Task: estimate the CHGNet 0.3.0 (machine-learned potential) result for Sr2PtCu (P63/mmc) (-1.5% biaxial strain in the (0001) plane).
Answer: atomic volume 32 Å3/atom

Q: What does vdW-DF-cx give for Rb2K2Pb2SnSi (Amm2) (remark: doubtful: it includes the strain energy of another functional's geometry)?
A: The formation energy is -0.1 eV per atom.

Task: estimate the vdW-DF result for SrCaZnP2 (Cmc21) (remark: doubtful: it includes the strain energy of another functional's geometry).
Answer: formation energy -1.1 eV per atom

Task: estimate the BEEF-vdW result for SnSe2 (Pbca, No. 61) (remark: doubtful).
Answer: polycrystalline longitudinal elastic wave velocity vl 2.990 km s⁻¹, transverse sound velocity vt of the polycrystalline aggregate 1.229 km s⁻¹ and elastic Debye temperature θD 131.5 K
Experimentally, SnSe2 (1T, CdI2-type, P-3m1) has a Debye temperature of 180 K (powder, calorimetric, low-temperature heat capacity).

Task: estimate the DFT-r2SCAN result for Li2TlAsS4 (I-42m, No. 121).
Answer: median photon energy hν for optical transitions 5.898 eV

Task: estimate the DFT-HSE06 result for Y4SnPTe2 (Imma, No. 74).
Answer: formation energy -1.4 eV per atom

Q: What does DFT-PBEsol give for Nb5Ir4Pd (P4/mmm, No. 123) (-2% [001] uniaxial strain)?
A: The density of states within about 0.2 eV of the Fermi energy is 0.803 states/eV per atom, the strain energy is 6.930 meV per atom and the tension-positive uniaxial stress is -6.838 GPa.

Task: estimate the DFT-PBEsol result for KBiSSe (R3m, No. 160) (ordering with R3m symmetry, 50% of pairs unlike).
Answer: calculated Eg 1.2 eV

Q: What does DFT (LDA) give for BrI (Cmcm, No. 63)?
A: The average electron effective mass is 0.81 m0.

Q: What does DFT-HSE06 give for Ga5N2P2As (Imm2, No. 44) (-2% [010] uniaxial strain)?
A: The calculated Eg is 1.1 eV.

Task: estimate the DFT-HSE06 result for NpSbS (P4/nmm, No. 129).
Answer: magnetic moment per atom 1.3 μB per atom

Q: What does DFT-r2SCAN give for AgTaF6 (P42/mcm)?
A: The Hill shear modulus is 4.06 GPa, the modulus of elasticity (Hill average) is 11.79 GPa, the single-crystal elastic constant C11 is 54.69 GPa, the single-crystal elastic constant C12 is 38.24 GPa and the single-crystal elastic constant C13 is 32.30 GPa.

Q: What does SCAN give for CdIn2GeAs4 (I-42m, No. 121) (remark: doubtful: it includes the strain energy of another functional's geometry)?
A: The formation energy is -0.2 eV per atom.

Task: estimate the DFT-r2SCAN result for IrCo2Cu2Al (Imm2).
Answer: magnetic moment per atom 0.7 μB per atom

Task: estimate the DFT-PBEsol result for RuRhNiIr (Cmm2, No. 35).
Answer: formation energy 0.4 eV per atom

Q: What does DFT-r2SCAN give for NaAuO2 (Cmcm, No. 63) (+3% strain along [010], no Poisson relaxation)?
A: The average electron effective mass is 0.76 m0.

Q: What does evGW@r²SCAN give for Pb2ZrSnO6 (Pmm2, No. 25) (under biaxial strain of -1% in the (001) plane) (remark: doubtful: the step to a band edge, which was taken from another method's bands, may not hold here)?
A: The calculated Eg is 3.7 eV.

Task: estimate the DFT-r2SCAN result for MoN (Pnma, No. 62) (-0.8% [001] uniaxial strain).
Answer: density of states within about 0.2 eV of the Fermi energy 0.368 states/eV per atom, strain energy 0.890 meV per atom and tension-positive uniaxial stress -3.486 GPa

Q: What does DFT-r2SCAN give for MnP-type IrSi (Pnma)?
A: The a-axis lattice constant is 5.545 Å, the lattice constant b is 3.269 Å, the unit-cell parameter c is 6.263 Å, the density is 12.89 g/cm^3 and the avg. NN distance rNN is 2.409 Å.
Measurements on it find a = 5.546 Å (powder, on the paper's own axes) and a density of 13.067 g/cm³ (MnP type, X-ray density).

Task: estimate the DFT-HSE06 result for MnGaSi (Pnma, No. 62).
Answer: calculated Eg 1.8 eV

Task: estimate the DFT-PBEsol result for MgSiO3 ilmenite (under biaxial strain of +3% in the (11-20) plane).
Answer: atomic volume 9 Å3/atom
In the lab, unstrained MgSiO3 (R-3) shows a volume of 8.75 Å³/atom (diffraction).

Task: estimate the DFT-PBEsol result for Hg2Cd3Se3Te2 (R3m, No. 160).
Answer: atomic volume 31 Å3/atom

Task: estimate the DFT-HSE06 result for anti-La2O3-type Mg3N2.
Answer: photon energy at which the absorption coefficient reaches 10 μm⁻¹ 3.943 eV, reflectance R at λ = 589 nm 14.54 %, index of refraction at 589 nm 2.233, optical constant k at λ = 589 nm 0.000, index of refraction at 193 nm 2.277 and optical constant k at λ = 193 nm 1.094
Measurements on Mg3N2 (Ia-3) find a refractive index of 2.3 (film, at 886 nm, spectroscopic ellipsometry).

Task: estimate the MEAM (force field) result for Cr3Ni2 (P4/mmm, No. 123).
Answer: compression modulus 194 GPa

Q: What does LAK give for Tl4MnPbF12 (R-3m, No. 166) (pressure: 6 GPa)?
A: The hole effective mass (harmonic mean over directions) is 1.649 m0 and the largest local spin magnetic moment μ_spin is 2.782 Bohr magnetons.

Task: estimate the SOGGA result for Nb7Ge (I4/mmm, No. 139).
Answer: density of states within about 0.2 eV of the Fermi energy 1.149 states/eV per atom

Q: What does rVV10 give for C18H4Cl4N4S4 (P-1, No. 2) (pressure: 0.5 GPa) (remark: doubtful: the cell isn't fully relaxed)?
A: The atomic volume is 13 Å3/atom.
In the lab, C18H4Cl4N4S4 (P-1) at ambient pressure shows a volume of 13.47 Å³/atom (93 K, diffraction).

Q: What does DFT-r2SCAN give for CdNb2O6 (C2/m) (-1.2% biaxial strain in the (001) plane)?
A: The atomic volume is 13 Å3/atom.

Task: estimate the DFT-r2SCAN result for Ta3W3Mo2 (Cmm2, No. 35).
Answer: density of states within about 0.2 eV of the Fermi energy 0.599 states/eV per atom

Task: estimate the DFT-r2SCAN result for Cu3AgZn2Si2S8 (C2, No. 5).
Answer: hole effective mass (harmonic mean over directions) 0.628 m0

Task: estimate the DFT-PBEsol result for Cr2Fe3Ni4 (C2/m, No. 12) (remark: doubtful).
Answer: formation energy 0.0 eV per atom

Task: estimate the DFT (LDA) result for MnFeS2 (P-4m2) (-1% biaxial strain in the (001) plane) (remark: not the ground state; doubtful).
Answer: atomic volume 15 Å3/atom